Compound, Symmetry, Case, Functional, Remark, ρ(300 K) [μΩ cm], experiment
Pd, Fm-3m, -3% biaxial strain in the (001) plane, GGA-PBEsol, -, 8.0, unstrained Pd (Fm-3m): resistivity = 11 μΩ cm (293 K)
HfZrTi2N4, I-4m2, -, GGA-PBEsol, -, 20.8, -
cubic YB₆, Pm3̄m, at 5 GPa, r²SCAN, doubtful, 38.4, "YB6 (CaB6-type cubic, Pm-3m) at ambient pressure: resistivity = 28.4 μΩ cm (single crystal, 300 K, four-lead DC resistivity)"
tetragonal TiRuGe, P4/nmm, -, GGA-PBEsol, -, 35.5, -
tetragonal HfNbC₂, I4₁/amd, on the lattice of HfZrC2, GGA-PBEsol, -, 36.4, -
tetragonal In, I4/mmm, -, r²SCAN, -, 10.3, "resistivity = 8.37 μΩ cm (face-centered tetragonal, 273 K)"
tetragonal TaIrCo₂, P4/mmm, -, GGA-PBEsol, -, 12.7, -
cubic ZrW₂, Fd3̄m, -, r²SCAN, -, 11.5, -